Be3H4ClF (P1) | DFT-HSE06 | formation energy per atom -0.84 eV per atom
CoNaS2 (P-3m1) | DFT-HSE06 | calculated direct band gap 2.57 eV
Be16Os6Ni7 (Fm-3m), spin polarization neglected | DFT-r2SCAN | mean atomic volume 9.5 Å^3/atom
TiTl2O2F2 (I4/mmm) | DFT-HSE06 | mean atomic volume 17.5 Å^3/atom
MoO2F2 (Fmm2) | DFT-r2SCAN | formation energy per atom -2.43 eV per atom; vs observed: MoO2F2 (phase not stated): formation enthalpy -1200 kJ/mol, or -2.487 eV/atom (298 K)
AlNiMn2 (P4/mmm) | r2SCAN+rVV10 | formation energy per atom -0.31 eV per atom
Fe3Li8N6 (C2/c), double counting: following, kelvin: 600 | PBEsol+DMFT at 600 K | magnetic-ion contribution to the states at the poorer edge of the DMFT gap (0 if there is no gap or a wide band sets it) 0.0 %
MgCuLiF6 (P-31c) | DFT-r2SCAN | maximum local moment m_max 1.25 Bohr magnetons | saturation magnetization 0.00 T | energy of the lowest non-ferromagnetic order relative to the ferromagnetic state -6 meV per magnetic atom
VSmO4 (P6222), temperature: 1200 | PET-OMat corrected by r2SCAN, by classical dynamics | average coefficient of linear thermal expansion between 300 K and 1200 K from MD simulations using a DFT-corrected machine-learning potential 4.6 ppm/°C
Ca2SbN3 (C2/m) | DFT-r2SCAN | density 5.05 g/cm³ | energy above the convex hull of competing phases 74 meV atom⁻¹ | atomisation energy per atom 4.17 eV per atom
PtInAl (P4/nmm) | DFT-r2SCAN | density 9.59 g/cm³ | energy above the convex hull of competing phases 29 meV atom⁻¹ | atomisation energy per atom 4.67 eV per atom | DOS at EF 0.35 per eV per atom
AuMn2 (C2/c) | DFT-r2SCAN | mean atomic volume 15.7 Å^3/atom; vs observed: AuMn2 (I4/mmm): volume 15.76 Å³/atom (diffraction)
VCl3 (R-3) | r2SCAN+rVV10 | formation energy per atom -1.69 eV per atom; vs observed: formation enthalpy -143 kcal/mol (298 K)
TlPt2Se3 (P-3m1) | HSE06, on r2SCAN's cells | pressure derivative of the HSE06 energy gap -377.7 meV per GPa
orthorhombic Cr2Mo3O12 (Pbcn) | r2SCAN+U | magnetic moment 0.00 μB per atom
Ba4P2O (I4/mmm) | DFT-r2SCAN | density 4.68 g/cm³ | atomisation energy per atom 4.21 eV per atom
V5Li2O12 (P1) | r2SCAN+U | mean atomic volume 13.8 Å^3/atom
CuBi2RbTeSe3 (Cmcm) | r2SCAN+rVV10 | formation energy per atom -0.55 eV per atom
IrAsTe (P213) | DFT-r2SCAN | magnetic moment 0.00 μB per atom
Bi2CuO4 (P4/ncc) | DFT-r2SCAN | density 8.58 g/cm³ | energy above the convex hull of competing phases -25 meV atom⁻¹ | atomisation energy per atom 3.99 eV per atom; vs observed: density 8.64 g/cm³ (kusachiite, X-ray density)
TiSr2O4 (P21/c) | r2SCANh | calculated direct band gap 5.78 eV | calculated Eg^SOC 5.74 eV | density 4.42 g/cm³ | energy above the convex hull of competing phases 38 meV atom⁻¹; vs observed: TiSr2O4 (I4/mmm): band gap 3.5 eV (powder, UV-Vis against BaSO4), density 4.7 g/cm³
SnMgCa (Pnma) | DFT-r2SCAN | density 3.77 g/cm³ | DOS at EF 0.04 per eV per atom
TaCsCl6 (Pmn21) | DFT-HSE06 | calculated direct band gap 4.06 eV
Na7AsTe2 (I4/mmm) | DFT-HSE06 | calculated direct band gap 1.31 eV
C8H10S2 (P1) | r2SCAN+D4 | density 1.38 g/cm³ | energy above the convex hull of competing phases 126 meV atom⁻¹
Fe4CoLiO8 (R3m) | DFT-r2SCAN | mean atomic volume 9.8 Å^3/atom
BaV3S6I2 (P321) | r2SCAN+rVV10 | mean atomic volume 27.9 Å^3/atom
HgPb2F6 (P-62m) | DFT-r2SCAN | mean atomic volume 14.4 Å^3/atom
Zn3FeInO6 (R3m) | r2SCAN+U, by a search for non-collinear orders | net moment μ_net with unconstrained spin directions 0.00 μB per formula unit
spinel CrMn2O4 (Fd-3m) | r2SCAN+U | density 4.80 g/cm³ | energy above the convex hull of competing phases 214 meV atom⁻¹
LaSBr (P21/c) | r2SCAN+D4 | magnetic moment 0.00 μB per atom
Tl2Co2Te2Cl (Cmmm) | r2SCAN+rVV10 | maximum local moment m_max 1.93 Bohr magnetons | saturation magnetization 0.00 T | energy of the lowest non-ferromagnetic order relative to the ferromagnetic state -29 meV per magnetic atom